Experiment gives AlP (F-43m) a Debye temperature of 687 K (300 K).
Q: What does r²SCAN give for 2H-AlP?
A: The elastic constant C44 is 41.51 GPa, the highest zone-centre vibration of the computed cell is 439.7 cm⁻¹, the Poisson's ratio (Hill average) is 0.265, the longitudinal speed of sound in a polycrystal is 8.217 km/s, the transverse speed of sound in a polycrystal is 4.645 km/s and the elastic Debye temperature is 562.0 K.

Q: What does PET-OMat-S (machine-learned potential) give for Sc2AuGa3 in #156?
A: The elastic constant C44 is 59.57 GPa, the Poisson's ratio (Hill average) is 0.257, the longitudinal speed of sound in a polycrystal is 4.581 km/s, the transverse speed of sound in a polycrystal is 2.619 km/s and the elastic Debye temperature is 326.6 K.

Experimentally, TiNi2Al (Fm-3m) has a Debye temperature of 411 K (calorimetric, low-temperature specific heat).
Q: What does SevenNet-0 (machine-learned potential) give for TiNi2Al in #194?
A: The elastic constant C44 is 24.17 GPa, the Poisson's ratio (Hill average) is 0.396, the longitudinal speed of sound in a polycrystal is 6.041 km/s, the transverse speed of sound in a polycrystal is 2.511 km/s and the elastic Debye temperature is 356.1 K.

Q: What does PET-OMat-S (machine-learned potential) give for YRuIrSi2 in #119?
A: The elastic constant C44 is 86.36 GPa, the Poisson's ratio (Hill average) is 0.259, the longitudinal speed of sound in a polycrystal is 5.747 km/s, the transverse speed of sound in a polycrystal is 3.278 km/s and the elastic Debye temperature is 424.7 K.